DFT results

crystal	space group	case	functional	remark	volume per atom [A^3/atom]	expt.
ordered Cd0.5Hg0.5Te	Pmc21	under uniaxial strain of +2.4% in the [100] direction	AM05	-	35	-
cubic perovskite strontium stannate	-	under uniaxial strain of +1% in the [111] direction	TPSS	-	14	unstrained SrSnO3 (Pnma): volume = 13.13 Å³/atom (diffraction)
2H-tungsten diselenide	-	under biaxial strain of +1.5% in the (0001) plane	PBE+D3(BJ)	-	20	unstrained WSe2 (P63/mmc): volume = 20.26 Å³/atom (diffraction)
ordered Pt2Ge0.5Si0.5	Pmn21	-	SevenNet-0 (machine-learned potential)	doubtful: it relaxed to a cell whose proportions differ from the given one's by over 8%	16	-
ordered Sn0.5Si2Ge1.5C	Cm	under uniaxial strain of +1% in the [001] direction	PBE	-	18	-
Al12As9SbP2	Pm	-	GFN1-xTB (tight binding)	-	22	-
PbCaZrSnO6	F-43m	-	PBE	-	14	-
TaZr2Si3C6	P3m1	-	PBEsol	-	13	-
RbLi2PbSe4	I4mm	-	PET-OMat-S (machine-learned potential)	-	25	-
Sc3InAl2N6	C2	under uniaxial strain of -2% in the [001] direction	PBEsol	-	10	-
ordered GeS0.25Se0.25Te0.5	Pm	under biaxial strain of -1% in the (001) plane	rev-vdW-DF2	-	25	-
ordered InP0.75As0.25	R3m	-	GFN1-xTB (tight binding)	-	27	-